| compound | symmetry | case | functional | remark | result | lab value |
|---|---|---|---|---|---|---|
| monoclinic In3Sr2 | #12 | point defect Hg_In (site 1 of 3), 1 in every 18 substituted | PBEsol | - | lattice constant a 10.98 Å; b 11.04 Å; lattice parameter c 5.160 Å; mean dopant-site bond length (CN = 4) 2.999 Å; relative change in volume per atom -0.184 % | - |
| In3GaSe3S | - | sheet | HSE06 | - | lattice constant a 3.932 Å; b 6.806 Å; thickness d from the bottommost to the topmost atom 5.204 Å | - |
| Pb2Sn2SeTe3 | Cmmm | - | r2SCAN | - | lattice constant a 9.020 Å; b 12.72 Å; lattice parameter c 4.512 Å; theoretical density 7.145 g/cm^3; mean nearest-neighbour distance 3.143 Å; average nearest-neighbor distance around Te (CN = 6) 3.211 Å | - |
| monoclinic BaFO4Ru | #12 | point defect Os_Ru, 1 in every 4 substituted | PBEsol | - | lattice constant a 10.52 Å; b 8.269 Å; lattice parameter c 7.372 Å; mean dopant-site bond length (CN = 4) 1.724 Å; relative change in volume per atom 0.540 % | - |
| orthorhombic As2GaIn | #25 | point defect S_As (next to 3 Ga and 1 In), 1 in every 12 substituted | r2SCAN | - | lattice constant a 4.186 Å; b 12.57 Å; lattice parameter c 5.855 Å; mean dopant-site bond length (CN = 4) 2.537 Å; relative change in volume per atom 0.670 % | - |
| trigonal Al7Zn2 | #162 | - | r2SCAN | - | lattice constant a 4.852 Å; lattice parameter c 6.934 Å; theoretical density 3.754 g/cm^3; mean nearest-neighbour distance 2.798 Å; separation of the closest pair of atoms 2.796 Å | - |
| orthorhombic CaGaRhY | #38 | point defect Pb_Ga, doped with 14.3% lead | r2SCAN | - | lattice constant a 3.996 Å; b 4.147 Å; lattice parameter c 11.42 Å; mean dopant-site bond length (CN = 2) 2.846 Å; relative change in volume per atom 1.742 % | - |
| orthorhombic GeSi | #51 | point defect In_Si, 1 in every 16 substituted | r2SCAN | - | lattice constant a 3.952 Å; b 3.947 Å; lattice parameter c 5.573 Å; mean dopant-site bond length (CN = 4) 2.553 Å; relative change in volume per atom 1.904 % | - |
| hexagonal CaIn2LaPt4 | #187 | point defect Ag_Pt (next to 3 Ca, 3 In, 1 La and 4 Pt), 1 in every 16 substituted | r2SCAN | - | lattice constant a 4.614 Å; lattice parameter c 9.256 Å; mean dopant-site bond length (CN = 11) 3.020 Å; relative change in volume per atom 0.836 % | - |
| 4H-BaCrO3 | - | point defect La_Ba (site 1 of 2), 1 in every 8 substituted | r2SCAN | not the ground state | lattice constant a 5.627 Å; lattice parameter c 9.259 Å; mean dopant-site bond length (CN = 12) 2.881 Å; relative change in volume per atom -0.729 % | - |
| trigonal C3Si2Ti | #156 | - | r2SCAN | - | lattice constant a 3.146 Å; lattice parameter c 7.865 Å; theoretical density 3.450 g/cm^3; mean nearest-neighbour distance 1.912 Å; separation of the closest pair of atoms 1.881 Å | - |
| tetragonal Cu4Mg5Zn | #123 | - | r2SCAN | - | lattice constant a 3.124 Å; lattice parameter c 15.92 Å; theoretical density 4.716 g/cm^3; mean nearest-neighbour distance 2.711 Å; separation of the closest pair of atoms 2.699 Å | - |
| tetragonal CaPtRuSi2 | #119 | point defect Al_Si, 1 in every 10 substituted | r2SCAN | - | lattice constant a 4.113 Å; lattice parameter c 10.06 Å; mean dopant-site bond length (CN = 5) 2.485 Å; relative change in volume per atom 1.047 % | - |
| orthorhombic MoSe4Ta | #51 | point defect P_Se (next to 2 Mo and 1 Ta), 1 in every 16 substituted | r2SCAN+D3(BJ) | - | lattice constant a 12.83 Å; b 3.374 Å; lattice parameter c 5.866 Å; mean dopant-site bond length (CN = 3) 2.396 Å; relative change in volume per atom -0.792 % | - |
| tetragonal Te4Ti5 | #87 | point defect Cl_Te, 1 in every 12 substituted | r2SCAN | - | lattice constant a 10.14 Å; lattice parameter c 3.723 Å; mean dopant-site bond length (CN = 6) 2.656 Å; relative change in volume per atom -1.906 % | - |
| trigonal N3Sc2Y | #164 | point defect Hf_Sc, 1 in every 8 substituted | r2SCAN | - | lattice constant a 3.277 Å; lattice parameter c 8.042 Å; mean dopant-site bond length (CN = 6) 2.245 Å; relative change in volume per atom -0.408 % | - |
| monoclinic CuPt4Sn | #12 | - | r2SCAN | - | lattice constant a 4.507 Å; b 9.526 Å; lattice parameter c 4.468 Å; theoretical density 17.10 g/cm^3; mean nearest-neighbour distance 2.699 Å; conventional unit cell angle β 102.9 deg | - |
| wurtzite-stannite Cu2MgS4Si | - | point defect Se_Mg, 1 in every 4 substituted | HSE06 | - | lattice constant a 7.764 Å; b 6.373 Å; lattice parameter c 6.227 Å; mean dopant-site bond length (CN = 4) 2.661 Å; relative change in volume per atom 1.492 % | - |
| Hf3GeCN | P-3m1 | - | r2SCAN | - | lattice constant a 3.252 Å; lattice parameter c 18.75 Å | - |
| orthorhombic Cd2Hg2S5Zn | #22 | - | r2SCAN | - | lattice constant a 5.770 Å; b 5.771 Å; lattice parameter c 29.25 Å | - |
| monoclinic AgCa2Se4Y | #10 | - | PBEsol | - | lattice constant a 7.067 Å; b 4.112 Å; lattice parameter c 7.072 Å | - |
| Ba2IrO4 | I4/mmm | - | r2SCAN | - | lattice constant a 4.023 Å; lattice parameter c 13.35 Å | a = 4.03, c = 13.333 Å (K2NiF4-type layered perovskite, tetragonal) |
| cubic BC4CuN4 | #215 | point defect Al_Cu, 1 in every 4 substituted | r2SCAN | - | lattice constant a 5.362 Å; mean dopant-site bond length (CN = 4) 1.828 Å; relative change in volume per atom -1.315 % | - |
| Nb6NiCu | I4/mmm | - | r2SCAN | - | lattice constant a 4.665 Å; lattice parameter c 12.00 Å | - |